Simulation summary

| crystal | symmetry | system | functional | result | measured |
|---|---|---|---|---|---|
| AsGaInSb | R3m | (11-20) facet, film thickness 8.6 Å | PBEsol | average nearest-neighbour interatomic distance 2.567 angstrom; film thickness t from the outermost nuclear positions 7.673 angstrom; minimum nearest-neighbour distance 2.466 angstrom | - |
| PtRu | P-6m2 | (11-20) facet, film thickness 8.2 Å | r²SCAN | E_vac − E_F 4.99 eV | - |
| HfSi4Ti | F222 | neutral C_i center, vs. pure elements, 36 atoms/cell | MACE-MPA-0 (machine-learned potential) | defect formation enthalpy ΔH_f 2.03 eV | - |
| Ga5AlAs6 | P3m1 | neutral Al-on-As antisite (site 5 of 6), 36-atom cell | PBEsol | average nearest-neighbor outward relaxation at the defect site 0.036 angstrom; maximum host-atom displacement 0.127 angstrom | - |
| Ag3O4P | P-43n | - | PBEsol | cell parameter a 5.972 angstrom; volumetric mass density 6.526 g cm⁻³; average nearest-neighbour interatomic distance 1.854 angstrom; average distance from P to its 4 nearest neighbors 1.558 angstrom | a = 6.004 Å (diffraction structure determination), density 6.37 g/cm³ (cubic, 298 K) |
| AgF4Y | R-3m | Pb_Y center, on 1 of 4 sublattice sites | PBE | total magnetic moment per cell 1 μB; highest spin magnetic moment among all atomic sites 0.184 μB | - |
| Bi2Sb2Se3Te3 | Cm | - | r²SCAN+rVV10 | calculated band gap E_g 0.28 eV | - |
| CTaTi | Imma | (1 1 0) facet, film thickness 6.5 Å | r²SCAN | electronic density of states near the Fermi level (within about 0.2 eV) 0.569 states/eV per atom | - |